Simulation summary

MgZn2Se2Te (Imm2)
functional: DFT (PBEsol)
V/N: 25.5 Å^3/atom

YZn2 (Imma)
functional: HSEsol
V/N: 19.6 Å^3/atom

Ta4Nb4MnFe (Cmmm)
functional: DFT (PBEsol)
V/N: 16.0 Å^3/atom

ZrSe2Br2 (C2/m), -3.6% isotropic strain within the (001) plane
functional: r²SCAN+D3(BJ)
V/N: 26.1 Å^3/atom

Ti5Pt3 (P4/mmm)
functional: PET-OMat-S (machine-learned potential)
V/N: 16.0 Å^3/atom

Y2Sc3In2N7 (R3m)
functional: r²SCAN+D3(BJ)
V/N: 12.5 Å^3/atom

In5GaS8 (I-4), uniaxially strained by +1% along [110]
functional: DFT (r2SCAN)
V/N: 23.5 Å^3/atom

Cu2CdSnSeSTe2 (Cm)
functional: DFT (PBEsol)
V/N: 25.7 Å^3/atom

GaP (P42/mnm)
functional: DFT (LDA)
V/N: 20.8 Å^3/atom
expt.: GaP (F-43m): volume 20.24 Å³/atom (diffraction)

Ag2Rh5 (I4/mmm), uniaxially strained by +2% along [001]
functional: PET-OMat-S (machine-learned potential)
V/N: 15.2 Å^3/atom

Ru3As7P5 (P1), uniaxially strained by +3% along [010]
functional: DFT (r2SCAN)
V/N: 17.9 Å^3/atom

TaNbPt8 (P4/m)
functional: DFT (r2SCAN)
V/N: 15.6 Å^3/atom

wolframite-type ScTaO4, -0.75% isotropic strain within the (010) plane
functional: SevenNet-0 (machine-learned potential)
V/N: 11.9 Å^3/atom

MgZnSeTe (R3m)
functional: PET-OMAD-S (machine-learned potential)
V/N: 27.3 Å^3/atom

SrAuCuSi2 (F222)
functional: MACE-MPA-0 (machine-learned potential)
V/N: 19.0 Å^3/atom

PbCu2SiSe2Te2 (C2)
functional: PET-MAD-S 1.6 (machine-learned potential)
V/N: 26.1 Å^3/atom

Sr4Bi2O (I4mm)
functional: SevenNet-l3i5 (machine-learned potential)
V/N: 32.6 Å^3/atom

BiSbV2O8 (P2)
functional: DFT (PBEsol)
V/N: 15.7 Å^3/atom

Cd2Mg2S3Se (Pmm2)
functional: DFT (PBEsol)
V/N: 24.4 Å^3/atom

C54 TiSi2 (Fddd), -2.4% isotropic strain within the (001) plane
functional: AM05
V/N: 13.1 Å^3/atom
expt.: unstrained TiSi2 (Fddd): volume 14.14 Å³/atom (diffraction)

Ti2Pt2SnSi (R3m)
functional: PET-OMat-S (machine-learned potential)
V/N: 18.6 Å^3/atom

In5PAs3Sb (Imm2)
functional: SCAN+rVV10
V/N: 28.7 Å^3/atom

MAX-phase V2GaC, uniaxially strained by +3.6% along [11-20]
functional: PET-OMat-S (machine-learned potential)
V/N: 12.2 Å^3/atom

InGaBi2 (P3m1)
functional: DFT (PBEsol)
V/N: 34.9 Å^3/atom